DyCrO4 (I41/amd): theory against experiment

Volume
- calculated, HSE06 hybrid DFT: 13.09 Å³/atom
- calculated, r²SCAN+U: 13.11 Å³/atom
- calculated, DFT (PBE): 13.45 Å³/atom
- calculated, r2SCAN meta-GGA: 13.09 Å³/atom
- expt.: 13.34 Å³/atom (diffraction)